We ran PW91 on rock-salt AgCl (space group Fm-3m) and found that its volume is 22 Å³ per atom. Experimentally, it has a volume of 21.33 Å³/atom (diffraction).
When ordered Ta₁.₅Nb₁.₅C₂N (space group C2, monoclinic) is calculated with LDA, the theoretical band gap is 0.0 eV.
When Nb_Sn (site 2 of 2) in ordered Cd₀.₅Zn₀.₅SnSb₂ (space group I4̄, tetragonal) (1 of 8 replaced) is calculated with PBE, the theoretical gap between filled and empty levels is 0.000 eV.
We ran PBEsol on TlBiS2 (space group R-3m) (remark: doubtful: it relaxed to a cell whose proportions differ from the given one's by over 8%) and found that its volume is 26 Å³ per atom. In the lab, it shows a volume of 26.59 Å³/atom (295 K, diffraction).